- Br2 Cl1 Mo1 (Pmmn, no. 59): r²SCAN+rVV10 largest atomic moment 1.75 μB, magnetisation 0.00 T, lead of parallel spins over the best other order -533.9 meV per magnetic atom
- Li1 Se2 Y1 (R3̄m, no. 166): HSE06 calculated least direct gap 3.64 eV, density 4.58 g/cm³, energy above competing phases -45 meV/atom
- elpasolite Cs₂NaScBr₆: the RPA on the volume (on PBEsol's orbitals) volume by the RPA 33.18 Å³ per atom
- Ag1 P2 S6 V1 (P2/c, no. 13): r²SCAN+rVV10 density 3.35 g/cm³, energy above competing phases -18 meV/atom, cohesive energy 3.90 eV/atom
- Pd2 Pt6 Rh1 (Immm, no. 71): PBE volume 15 Å³ per atom
- F6 Ir1 Na2 (P3̄1m, no. 162): r2SCAN net magnetic moment 0.0 μB per atom
- inverse Heusler Fe2CoSi (F-43m), transition: Curie: PBE linear response, Monte Carlo Curie temperature by linear response 1017 K
- rocksalt MgS: r²SCAN+rVV10, harmonic lowest optical phonon at Γ (negative if imaginary) by r2SCAN 244 cm⁻¹, highest phonon at Γ without the LO shift by r2SCAN 244 cm⁻¹, lowest phonon among the waves that double the cell (negative if imaginary) by r2SCAN 136 cm⁻¹, most imaginary phonon (negative, or 0 if there is none) by r2SCAN 0 cm⁻¹, top of the phonon spectrum by r2SCAN 411 cm⁻¹, mean phonon frequency by r2SCAN 231 cm⁻¹ [experimental value: highest zone-centre phonon = 240 cm⁻¹ (infrared spectroscopy)]
- Fe3 Ga2 Ir3 (P4̄m2, no. 115), u: 6.0, double counting: fixed, kelvin: 600: PBEsol+DMFT at 600 K with U = 6 eV and a fixed double counting, paramagnetic paramagnet's gap by DMFT 0.0 eV, paramagnet's largest lasting local moment along one axis by DMFT 2.7 μB, largest instantaneous local moment along one axis by DMFT 2.90 μB
- tetragonal TlS (I4/mcm, no. 140): r2SCAN electronic permittivity by r2SCAN 8.54
- Cs6 In1 Sb3 (P2₁/m, no. 11): PBE volume 49 Å³ per atom
- RePSe (P21/c): HSE06 calculated band gap 0.0 eV
- Br3 Y1 (P6₃/mmc, no. 194): HSE06 calculated band gap 3.8 eV
- Co2 Li5 Mn1 O8 (P1̄, no. 2): r²SCAN+U density 4.30 g/cm³, energy above competing phases 24 meV/atom
- KSbO2 (C2/c): HSE06 calculated band gap 2.9 eV
- Na1 O3 Ru1 (R3̄c, no. 167): r2SCAN density 5.31 g/cm³, energy above competing phases 40 meV/atom, cohesive energy 4.55 eV/atom
- CrSO3 (Pnma): PBE formation energy -1.2 eV per atom
- Cr1 Mn1 O2 (C2/c, no. 15), transition: Curie: PBE force theorem, Monte Carlo Curie temperature by the force theorem 531 K
- H1 Li1 Ni1 O5 S1 (P1̄, no. 2): r²SCAN+U calculated least direct gap 3.98 eV
- Ni2 P1 Sc1 (Pnma, no. 62): PBE volume 13 Å³ per atom
- Br4 Tl2 Zn1 (P2₁/m, no. 11): HSE06 calculated band gap 4.2 eV
- Co1 Mn1 Sb1 (P4₂/mmc, no. 131): r2SCAN volume 17 Å³ per atom
- Na2ZnGe (P63/mmc): r2SCAN net magnetic moment 0.0 μB per atom
- Co1 Eu1 Ge3 (I4mm, no. 107): PBE net magnetic moment 0.0 μB per atom
- Cu2 F6 K1 Rb1 (P4/mcc, no. 124): r2SCAN density 4.43 g/cm³, energy above competing phases 0 meV/atom, cohesive energy 3.85 eV/atom
- KNbSe3 (P21): r2SCAN density 4.32 g/cm³, energy above competing phases 21 meV/atom, cohesive energy 4.07 eV/atom, states at Fermi level 0.05 per eV per atom
- MS2-LiB: anisotropic Eliashberg theory in PBEsol superconducting temperature by anisotropic Eliashberg theory 11.8 K
- RbBa2Br5 (P21/c): HSEsol formation energy -2.3 eV per atom
- Na2 O7 V2 Zn1 (P4̄2₁m, no. 113): r2SCAN net magnetic moment 0.0 μB per atom
- B1 Be4 N1 O4 (R3m, no. 160): PBE density 3.06 g/cm³, energy above competing phases 79 meV/atom, cohesive energy 6.26 eV/atom
- Sr2YTaO6 (P21/c): r2SCAN density 6.38 g/cm³, energy above competing phases -45 meV/atom, cohesive energy 6.74 eV/atom
- B2 Re1 Ta2 (P4/mbm, no. 127), no spin: PBE calculated band gap 0.0 eV